DFT results

crystal	space group	experiment	functional	atomic volume [Å³ per atom]
Pd3Ga2O6	C2/m	-	DFT-r2SCAN	12.3
NiS2 (nickel disulphide)	Pnnm	NiS2 (Pa-3): volume 15.33 Å³/atom (diffraction)	DFT-r2SCAN	15.6
V3Fe5Zn2	I4/mmm	-	DFT-r2SCAN	13.8
CrSn3P4	P2/c	-	r2SCAN+rVV10	20.3
NiFe2SiO6	P21/c	-	r2SCAN+U	11.0
BaAlSn3	P-6m2	-	DFT-r2SCAN	30.3
FeGaGe2	Cmmm	-	DFT-r2SCAN	16.0
ScTaO3S	P-1	-	r2SCAN+rVV10	13.5